Calculated properties

Within WC, the (100) surface of Fe2As [P4/nmm] (8.9 Å film) (remark: doubtful: it includes the strain energy of another functional's geometry) is found to have a surface energy σ of 2.08 J/m2.
Within LDA, the (110) surface of NaHS [P21/m] (8.7 Å film) is found to have a surface energy σ of 0.23 J/m2.
Within PBE, the (100) surface of SiGeO4 [P-421m] (4.4 Å film) is found to have a surface energy σ of 0.21 J/m2.
As measured, undoped TaNO (P21/c) has a band gap of 2.4 eV (powder, diffuse reflectance). Within PBEsol, the neutral N vacancy in baddeleyite-type TaNO (supercell of 24 atoms) is found to have a calculated largest spacing between adjacent energy levels near the Fermi level of 0.965 eV and a calculated HOMO-LUMO energy gap ΔE_HL of 0.000 eV.
A substitutional Br impurity at the S site in In4TeSe2S [#156] (1/4 substitution) was studied in PBE+D3 (remark: doubtful), where its net μ_spin per cell equals 0.002 Bohr magnetons and its maximum site-projected spin moment equals 0.000 Bohr magnetons.
Within GFN1-xTB (tight binding), a substitutional Ga impurity at the Si site (site 2 of 5) in SnSi5C6 [#156] (1/20 substitution) is found to have a calculated largest spacing between adjacent energy levels near the Fermi level of 1.811 eV and a calculated HOMO-LUMO energy gap ΔE_HL of 0.000 eV.
Within LDA, the (001) surface of ZrTi2N3 [#71] (9.3 Å thick film) is found to have an E_vac − E_F of 3.75 eV.
lanthanum oxyselenide (La2O2Se) [#164] was studied in HSEsol, where its calculated largest spacing between adjacent energy levels near the Fermi level equals 3.305 eV and its calculated HOMO-LUMO energy gap ΔE_HL equals 3.305 eV.
When YCl3 (C2/m) is measured, the formation enthalpy is -1000 kJ/mol (single crystal, 298 K). Within PBE, YCl3 [C2/m] (remark: doubtful: it includes the strain energy of another functional's geometry) is found to have an E_form of -2.47 eV/atom.
Within r²SCAN, Ti3N2 [#167] is found to have a N(E) within ~0.2 eV of E_F of 0.405 states/eV per atom.
A neutral P vacancy (site 4 of 5) in In2Ga2AlP5 [Cm] (30-atom cell, from the pure elements) was studied in SevenNet-0 (machine-learned potential), where its defect formation energy equals 1.37 eV.
A substitutional Sb impurity at the Te site (next to 3 Ge and 3 Sn) in Sn2GeSeTe2 [#156] (1/8 substitution) was studied in LDA (remark: doubtful: it includes the strain energy of another functional's geometry), where its ΔE_sub equals 0.64 eV.
Within LDA, Cd substituting for Cu in SrCuP [P63/mmc] (25% Cd) is found to have a N(E) within ~0.4 eV of E_F of 0.269 states/eV per atom.
The (110) surface of Ru3Ag [P4/mmm] (5.7 Å film) was studied in PBEsol, where its N(E) within ~0.2 eV of E_F equals 1.425 states/eV per atom.
Within rVV10, a sheet of ScBiSb2Te6 [Cm] (2 layers) (remark: doubtful) is found to have an electron affinity of 5.16 eV.
A (111) slab of NiTi2 (slab thickness of about 10 Å) was studied in PBE, where its N(E) within ~0.2 eV of E_F equals 1.827 states/eV per atom.
The (010) surface of HfZrTiN3 [#44] (6.7 Å thick film) was studied in r2SCAN+SOC, where its N(E) within ~0.2 eV of E_F equals 0.365 states/eV per atom.
Within PBEsol, a neutral Ga-on-Al antisite defect (site 1 of 3) in Ti6GaAl5 [#12] (36 atoms per supercell, pure elements as reference) is found to have a defect formation energy of -0.23 eV.
The (010) surface of ordered Hf0.5Zr0.5O2 [#59] (5.4 Å thick film) was studied in PBE, where its E_vac − E_VBM equals 4.90 eV.
Within WC, K2Pt4Se3S3 [#8] (remark: doubtful: it includes the strain energy of another functional's geometry) is found to have an E_form of -0.65 eV/atom.
Within LDA, a (110) slab of scandium monoselenide (ScSe) (around 12 angstroms thick, outermost selenium swapped out for phosphorus) is found to have a N(E) within ~0.2 eV of E_F of 0.619 states/eV per atom.
Within PBE+D3(BJ), a sheet of HfSSe [P3m1] (1 layer) is found to have a cleavage energy of 0.41 J/m2.
The (110) surface of L21 ScCu2In (9.1 Å thick film) was studied in r²SCAN (remark: doubtful: it includes the strain energy of another functional's geometry), where its surface energy σ equals 1.43 J/m2.
Sr2LaTaAs4 [C2/m] was studied in PBE, where its calculated bandgap equals 0.00 eV.
The (10-10) surface of LiCd [R-3m] (6.1 Å film) was studied in PBEsol (remark: doubtful), where its N(E) within ~0.2 eV of E_F equals 0.483 states/eV per atom.
A substitutional Sn impurity at the Ga site in gallium monosulfide (GaS) [#166] (1/14 substitution) was studied in LDA (remark: doubtful), where its net μ_spin per cell equals 0.397 Bohr magnetons and its maximum site-projected spin moment equals 0.086 Bohr magnetons.
Mn substituting for Cr in TiCrP [P-62m] (1 in 9) was studied in PBEsol, where its ΔE_sub equals -0.40 eV.
Within LDA, the (100) surface of ordered Mg0.5Zn0.5F2 [#65] (6.5 Å thick film) is found to have an electron affinity of 4.92 eV.
Within PET-OMat-S (machine-learned potential), the neutral Mg vacancy in β-NaFeO2-type magnesium silicon nitride (32 atoms per supercell, pure elements as reference) is found to have a defect formation energy of 5.93 eV.
Within AM05, TaNbCo3Ga [#187] is found to have an average volume per atom of 12.7 A^3/atom.
Within PBEsol, the neutral Ge vacancy (site 4 of 4) in ordered Ge0.25Si0.75 [#156] (Si-rich environment, 48 atoms per supercell) is found to have a defect formation energy of 3.19 eV.
Within PBEsol, the neutral Si vacancy (site 3 of 6) in Si2CGe [#156] (36 atoms per supercell, pure elements as reference) (remark: doubtful) is found to have a defect formation energy of -1.96 eV.